First-principles data

r²SCAN gives hexagonal lanthanum(III) oxide an average volume per atom of 16 Å³ per atom. In experiments on La2O3 (Ia-3), the volume is 18.62 Å³/atom (diffraction). HSE06+D3 predicts that A15 Cr$_3$Ga (Pm$\bar{3}$n, cubic) has an average volume per atom of 15 Å³ per atom. Measurements on it find a volume of 12.58 Å³/atom (diffraction). PBE+D3 predicts that α-VIr (Cmmm, orthorhombic) has an average volume per atom of 13 Å³ per atom. Experimentally, VIr (Cmmm) has a volume of 13.67 Å³/atom (diffraction). r2SCAN+D4 predicts that monoclinic molybdenum dioxide has an average volume per atom of 11 Å³ per atom. Measurements on MoO2 (P21/c) find a volume of 10.83 Å³/atom (diffraction). rVV10 gives tetragonal Ru$_2$Ge$_3$ (P$\bar{4}$c2, tetragonal) an average volume per atom of 16 Å³ per atom. As measured, it has a volume of 14.76 Å³/atom (diffraction). optB86b-vdW gives cohenite (iron carbide) an average volume per atom of 9 Å³ per atom. When Fe3C (Pnma) is measured, the volume is 9.68 Å³/atom (180 K, diffraction). vdW-DF-cx predicts that A15 niobium-germanium has an average volume per atom of 17 Å³ per atom. Experimentally, it has a volume of 17.25 Å³/atom (diffraction). B3LYP gives triclinic K$_2$Mo$_2$O$_7$ (potassium dimolybdate) (P$\bar{1}$, triclinic) an average volume per atom of 17 Å³ per atom. As measured, K2Mo2O7 (P-1) has a volume of 15.79 Å³/atom (diffraction). PBE gives orthorhombic BaAg$_2$SnS$_4$ (I222, orthorhombic) an average volume per atom of 26 Å³ per atom. In the lab, it shows a volume of 24.78 Å³/atom (diffraction). HSE06+D3 gives zinc-blende InAs (F-43m) an average volume per atom of 27 Å³ per atom. In the lab, it shows a volume of 27.79 Å³/atom (diffraction). r²SCAN predicts that sulvanite Cu3NbSe4 (P-43m) has an average volume per atom of 23 Å³ per atom. PBE predicts that KBaB5O9 (P21/c) has an average volume per atom of 13 Å³ per atom. Experimentally, it has a volume of 12.29 Å³/atom (296 K, diffraction). HSE06+D3 gives α-dicobalt silicide an average volume per atom of 10 Å³ per atom. Measurements on Co2Si (Pnma) find a volume of 10.89 Å³/atom (diffraction). revPBE predicts that YAB (yttrium aluminum borate) has an average volume per atom of 9 Å³ per atom. Experimentally, YAl3(BO3)4 (R32) has a volume of 9.02 Å³/atom (diffraction). revPBE+D3 gives pyrochlore neodymium zirconate an average volume per atom of 14 Å³ per atom. When it is measured, the volume is 13.86 Å³/atom (diffraction). vdW-DF-cx gives cubic Eu (europium) (Im$\bar{3}$m, cubic) an average volume per atom of 38 Å³ per atom.